Calculated properties

AgAl4Co2 in R3m, no. 160 by PET-OMat-S (machine-learned potential) -> isotropic shear modulus μ (Hill approximation) 46.68 GPa, E_Hill 122.2 GPa, second-order elastic constant C11 168.3 GPa, second-order elastic constant C12 84.48 GPa, second-order elastic constant C13 63.05 GPa, second-order elastic constant C33 200.6 GPa
CaO3Zr in I4/mcm, no. 140 by rigid-ion Morse (force field) -> cell volume per atom 13.4 Å³ per atom [measured: CaO3Zr (Pm-3m): volume = 12.99 Å³/atom (diffraction)]
Sr7PbO8 in Fm-3m by r2SCAN+rVV10 -> cell volume per atom 17.1 Å³ per atom
K2NaNbSe4 in I-42m, (100) surface, 8.0 Å film by HSE06 (remark: doubtful: the cells may differ in a second way, such as a distortion that only some of them made, so their differences needn't come from the stated change) -> electron affinity χ 3.67 eV